Calculated properties

white tin (Sn); PET-OMat-S (machine-learned potential); V/N: 28.5 Å³/atom [lab value: volume = 27.05 Å³/atom (diffraction)]
rock-salt VC (space group Fm-3m); r2SCAN; V/N: 8.9 Å³/atom [lab value: volume = 9.14 Å³/atom (diffraction)]
perovskite LaLuO3, uniaxial [001] strain of +1%; PBEsol; V/N: 14.4 Å³/atom
CrFeO3 (space group R-3), +2.4% uniaxial strain along [0001]; PBE; V/N: 10.1 Å³/atom
trigonal In2NP (space group No. 156); PET-OMAD-S (machine-learned potential); V/N: 20.2 Å³/atom
rhombohedral CuCdSn2O6 (space group No. 146); MACE-MPA-0 (machine-learned potential); V/N: 12.6 Å³/atom
trigonal Mo4GaCP2 (space group No. 164); SevenNet-0 (machine-learned potential); V/N: 14.2 Å³/atom
rhombohedral Co4GeSi3 (space group No. 146); PET-OMat-S (machine-learned potential); V/N: 11.3 Å³/atom